With PET-OMAD-S (machine-learned potential), we obtain for GeSi3O8 in P3 (+1.2% biaxial strain in the (0001) plane) a strain energy Es of 0.879 meV/atom and an average in-plane stress (tensile positive) of 0.712 GPa.
Calculations on CrTiCN in Cm, no. 8 with DFT (PBEsol) yield a N(E) within ~0.4 eV of EF of 0.400 states/eV per atom and a highest spin moment of any atom of 1.721 Bohr magnetons.
Calculations on ordered Sn0.75Si0.25O2 in R-3, no. 148 (+3% (10-10) biaxial strain, out-of-plane dimension fixed) with DFT (PBE) yield a mean nearest-neighbour distance of 1.948 Å, a distance from silicon to the closest atom in its first coordination shell of 1.861 Å and a d_max from Si to its first coordination shell of 1.905 Å.
With DFT (PBE), we obtain for HfZrGeSiO8 in I-4, no. 82 an electron effective mass m* of 1.59 m_e.
Calculations on a freestanding sheet of ZrSnSe4 (ε_biax = +3% in plane) with DFT (PBE) yield a computed VBM–CBM gap of 0.00 eV.
With GLLB-SC, we obtain for Sr2SiCO6 in R32, no. 155 (biaxial ε∥ = +1%, (0001) plane) a computed VBM–CBM gap of 6.98 eV.
With PET-OMAD-S (machine-learned potential), we obtain for CaAgZn in C2/m, no. 12 (biaxial ε∥ = -0.75%, (001) plane) a strain energy Es of 0.635 meV/atom and an average in-plane stress (tensile positive) of -0.646 GPa.
With r2SCAN meta-GGA, we obtain for rock-salt CsH in Fm-3m a ρ of 3.417 g cm⁻³, a mean nearest-neighbour distance of 3.193 Å, a cell length a of 6.385 Å and an average distance from the H site to its 6 nearest neighbors of 3.193 Å. In the lab, CsH (Fm-3m) shows a density of 3.42 g/cm³ (cubic, 298 K) and a = 6.39 Å (rock salt).
Calculations on Ga5AlN6 in P3m1, no. 156 (biaxial ε∥ = -1.2%, (10-10) plane) with HSE06@PBE yield a computed minimum direct energy gap of 3.309 eV.
Calculations on ordered Si0.5Sn0.5 in F-43m, no. 216 ([111] axis strained uniaxially by -1%) with DFT (PBE) yield a computed VBM–CBM gap of 0.28 eV.
With MACE-MPA-0 (machine-learned potential), we obtain for LuYGa2O6 in Imm2 (remark: without LO-TO splitting) a highest phonon wavenumber at q = 0 (without LO–TO splitting) of 672 cm^-1.
With DFT (PBE), we obtain for a freestanding sheet of TiSnS2Se2 (ε_biax = -0.5% in plane) a N(E) within ~0.2 eV of EF of 0.151 states/eV per atom.
With SevenNet-0+D3(BJ) (machine-learned potential), we obtain for Sb2SSeI2 in Pmn21, no. 31 a Voigt–Reuss–Hill shear modulus of 7.88 GPa, an aggregate Young's modulus Y (VRH) of 20.99 GPa and a ν (Hill average) of 0.331.
Calculations on tantala (Ta2O5) in I4/mmm, no. 139 with PET-OMat-S (machine-learned potential) yield a mean atomic volume of 19.3 Å3/atom. Experimentally, Ta2O5 (Pmmm) has a volume of 12.73 Å³/atom (diffraction).
Calculations on InAlO3 in R3m with vdW-DF-C09 yield a computed VBM–CBM gap of 0.00 eV.
With PBE+D4, we obtain for Li2HOI in Pnma, no. 62 (remark: doubtful: it includes the strain energy of another functional's geometry) a formation energy from the elements of -1.58 eV per atom.
Calculations on ordered Hf0.75Ti0.25O2 in P-4m2, no. 115 with PBE0 yield a computed VBM–CBM gap of 4.48 eV.
Calculations on MoV3O8 in C2/m with DFT (PBEsol) yield a N(E) within ~0.4 eV of EF of 0.599 states/eV per atom, a spin polarization near the Fermi level of 35.75 % and a highest spin moment of any atom of 0.887 Bohr magnetons.
With DFT (PBE), we obtain for a sheet of CuS (on the lattice of FeS) a N(E) within ~0.2 eV of EF of 0.997 states/eV per atom.
With PET-MAD-S 1.6 (machine-learned potential), we obtain for Ge2Si in C2/m, no. 12 (biaxial ε∥ = +1%, (001) plane) a softest optical mode frequency at q = 0 (negative if unstable) of 92.01 cm^-1.
Calculations on hcp Cd in P63/mmc (-1.5% biaxial strain in the (0001) plane) with PET-OMAD-S (machine-learned potential) yield a mean atomic volume of 20.9 Å3/atom. Measurements on unstrained Cd (P63/mmc) find a volume of 21.59 Å³/atom (diffraction).
Calculations on LiMnF3 in Pm-3m, no. 221 with DFT (PBEsol) yield a highest spin moment of any atom of 4.030 Bohr magnetons.
With DFT (PBEsol), we obtain for a freestanding sheet of CuSnO2 (remark: doubtful) a work function of 5.19 eV.
Calculations on ordered Ge0.5Si0.5O2 in P2, no. 3 with SevenNet-l3i5 (machine-learned potential) yield a mean atomic volume of 13.8 Å3/atom.